First-principles data

LDA run on tetragonal ordered Ta0.5Nb0.5Ru3 (P4/mmm) finished: lattice constant a = 3.822 Å, lattice constant c = 7.643 Å, density = 13.09 g/cm³, mean distance to the nearest neighbour = 2.702 Å, shortest distance from Nb to its first shell of neighbours = 2.702 Å, longest distance from Nb to its first shell of neighbours = 2.702 Å
GGA-PBEsol run on rhombohedral Ti5C2N3 (R-3m) finished: lattice constant a = 2.998 Å, lattice constant c = 36.76 Å, density = 5.315 g/cm³, mean distance to the nearest neighbour = 2.113 Å, shortest distance from Ti to its first shell of neighbours = 2.103 Å, longest distance from Ti to its first shell of neighbours = 2.136 Å
GGA-PBEsol run on monoclinic AgIn4AuSn4 (C2), under biaxial strain of +0.8% in the (010) plane finished: lattice constant a = 6.476 Å, lattice constant b = 11.89 Å, lattice constant c = 6.414 Å, density = 8.333 g/cm³, mean distance to the nearest neighbour = 2.845 Å, shortest distance from Ag to its first shell of neighbours = 2.844 Å
GGA-PBE run on zinc-blende copper(I) iodide, at p = 8 GPa finished: lattice constant a = 5.799 Å, density = 6.485 g/cm³, mean distance to the nearest neighbour = 2.511 Å, shortest distance from I to its first shell of neighbours = 2.511 Å, longest distance from I to its first shell of neighbours = 2.511 Å, change in volume = -13.20 % [experimental value: CuI (marshite, F-43m) at ambient pressure: density 5.67 g/cm³; CuI (γ, F-43m) at ambient pressure: a = 6.1 Å]
r²SCAN run on monoclinic In7As3Sb4 (Cm) finished: lattice constant a = 19.56 Å, lattice constant b = 4.505 Å, lattice constant c = 11.03 Å, density = 5.580 g/cm³, mean distance to the nearest neighbour = 2.712 Å, β of the conventional cell = 111.8 °
GGA-PBEsol run on wurtzite cadmium telluride, under biaxial strain of -1% in the (0001) plane finished: lattice constant a = 4.539 Å, lattice constant c = 7.580 Å, density = 5.893 g/cm³, mean distance to the nearest neighbour = 2.798 Å, shortest distance from Te to its first shell of neighbours = 2.798 Å, longest distance from Te to its first shell of neighbours = 2.810 Å [experimental value: unstrained CdTe (wurtzite, P63mc): a = 4.58, c = 7.5 Å, density 5.9 g/cm³ (300 K)]
r²SCAN run on AuCu3Sn4 (C2), -0.5% biaxial strain in the (001) plane finished: lattice constant a = 11.05 Å, lattice constant b = 7.259 Å, lattice constant c = 8.439 Å, density = 9.130 g/cm³, mean distance to the nearest neighbour = 2.597 Å, shortest distance from Au to its first shell of neighbours = 2.610 Å
GGA-PBE run on SmRe3FeGe2 (Pnnm) finished: lattice constant a = 7.432 Å, lattice constant b = 15.50 Å, lattice constant c = 4.086 Å
GGA-PBE run on tetragonal Ni9Ga3C (P4/mmm), under biaxial strain of -0.75% in the (001) plane finished: lattice constant a = 3.695 Å, lattice constant c = 10.71 Å, density = 8.512 g/cm³, mean distance to the nearest neighbour = 2.246 Å, shortest distance from Ni to its first shell of neighbours = 1.847 Å, longest distance from Ni to its first shell of neighbours = 2.613 Å
r²SCAN run on tetragonal aluminum phosphate (AlPO4) (I-4), under biaxial strain of -0.75% in the (001) plane finished: lattice constant a = 4.960 Å, lattice constant c = 7.411 Å, density = 2.222 g/cm³, mean distance to the nearest neighbour = 1.563 Å, shortest distance from P to its first shell of neighbours = 1.527 Å, longest distance from P to its first shell of neighbours = 1.527 Å [experimental value: unstrained AlPO4 (I-4): a = 4.85, c = 6.6 Å (diffraction); unstrained AlPO4 (berlinite, P3121): density 2.62 g/cm³ (calculated from X-ray cell)]
GGA-PBE run on rhombohedral ordered Cd0.5Hg0.5Se0.5Te0.5 (R3m) finished: lattice constant a = 4.550 Å, lattice constant c = 22.26 Å, density = 6.486 g/cm³, mean distance to the nearest neighbour = 2.748 Å, shortest distance from Se to its first shell of neighbours = 2.711 Å, longest distance from Se to its first shell of neighbours = 2.739 Å
GGA-PBE run on hexagonal ordered BaHfSe1.5Te1.5 (P-6m2) finished: lattice constant a = 7.565 Å, lattice constant c = 6.529 Å, density = 6.421 g/cm³, mean distance to the nearest neighbour = 2.961 Å, shortest distance from Hf to its first shell of neighbours = 2.679 Å, longest distance from Hf to its first shell of neighbours = 3.403 Å